First-principles data

Ni<sub>6</sub>Ga<sub>2</sub>N (P4/mmm, no. 123) | DFT (r2SCAN) | atomic volume: 11 Å³/atom
neodymium zirconium oxide (Fd-3m, no. 227) | DFT (r2SCAN) (remark: 4f levels left out) | rate of change of the band gap with pressure: -3.2 meV/GPa | calculated derivative of the band gap with respect to ln V: 0.57 eV | calculated hydrostatic deformation potential of the lowest direct gap (dE/d ln V): 0.98 eV | bulk modulus −V(∂P/∂V): 176 GPa [experiment: bulk modulus = 145 GPa (powder, high-pressure X-ray diffraction)]
TaCoIr (P6<sub>3</sub>/mmc, no. 194) | DFT (r2SCAN) | absolute local spin moment on Co including SOC: 0.98 μ_B
Na<sub>2</sub>PmYTe<sub>4</sub> (P2/m, no. 10) | r2SCAN+rVV10 | DOS effective mass m<sub>d</sub>* of the conduction band: 1.1 m₀ | N<sub>c</sub> at 300 K: 2.8e+19 cm⁻³ | energy distance from the lowest conduction band to the next: 0.01 eV | hole effective mass m<sub>h</sub>*: 0.56 m₀ | valence band DOS mass: 1.0 m₀ | valence-band effective DOS at 300 K: 2.5e+19 cm⁻³
RbS3 (P-1) | r2SCAN+SOC | hole-band spin splitting: 0.00 meV | spin-splitting parameter α of the valence band: 0.00 eV Å | SOC-induced conduction-band spin splitting: 0.00 meV | conduction-band spin-splitting constant α: 0.00 eV Å
Ba<sub>5</sub>Ga<sub>3</sub>Al<sub>2</sub>Sn (P-6m2, no. 187) | DFT (r2SCAN) | plasma frequency ω<sub>p</sub>: 1.90 eV | rms Fermi velocity ⟨v_F²⟩^(1/2): 3.32 ×10⁵ m/s | product of resistivity and mean free path: 48.8 ×10⁻¹⁶ Ω m² | minimum unscreened plasma frequency: 1.53 eV | maximum plasma energy ħω_p: 2.47 eV | product of resistivity and electron mean free path along the most favourable axis: 33.0 ×10⁻¹⁶ Ω m²
Y<sub>8</sub>CoIn<sub>3</sub> (P6<sub>3</sub>mc, no. 186) | DFT (r2SCAN) | electronic DOS at the Fermi energy: 0.11 per eV per atom
LiBiZnF<sub>6</sub> (P-31c, no. 163) | DFT (r2SCAN) | distance to the convex hull: 21 meV/atom | E<sub>coh</sub> per atom: 3.89 eV per atom | calculated density: 5.68 g/cm³ | SOC-corrected formation energy: -2.641 eV per atom